Calculated properties

crystal	space group	method	bulk modulus [GPa]	measured
spinel CdCr2Se4	Fd-3m	MACE-MPA-0 (machine-learned potential)	65	bulk modulus 81 GPa (powder, 300 K, synchrotron XRD in helium)
In4Sb2AsP	P-42m	LDA	54	-
Ti2Ni2PtSi	P2_1/m	PET-OMat-S (machine-learned potential)	170	-
In6PSb5	P-3m1	PET-OMAD-S (machine-learned potential)	55	-
Mg2Cd2CaZnO6	Cm	SevenNet-0 (machine-learned potential)	96	-
zinc-blende cadmium selenide	-	MACE-MPA-0 (machine-learned potential)	39	CdSe (wurtzite, P63mc): bulk modulus 53.7 GPa
PtPdSi2	Pmc2_1	PET-OMat-S (machine-learned potential)	159	-
Cs2LiAgCl4	P4mm	PBEsol	20	-
Pb3BaHF7	Amm2	SevenNet-0 (machine-learned potential)	54	-
InAlO3	C2/m	PBE	142	-
W14TaMo	I-42m	GFN1-xTB (tight binding)	275	-
Al4As3PO16	I-4	MACE-MPA-0+D3(BJ) (machine-learned potential)	20	-